Computed values

ordered Zn$_{0.5}$Cd$_{0.25}$Hg$_{0.25}$Te$_{0.5}$Se$_{0.5}$ (C2, No. 5) / SevenNet-0+D3(BJ) (machine-learned potential) / volume 28.5 Å³ per atom
CSi$_4$ (Imm2, No. 44) / PET-MAD-S 1.6 (machine-learned potential) / volume 15.5 Å³ per atom
L12 NbIr$_3$ / PET-OMat-S (machine-learned potential) / volume 15.2 Å³ per atom [measured: volume = 14.75 Å³/atom (diffraction)]
ordered Sc$_{0.5}$Al$_{0.5}$N (P4/nmm, No. 129) / DFT-HSE06 / volume 9.9 Å³ per atom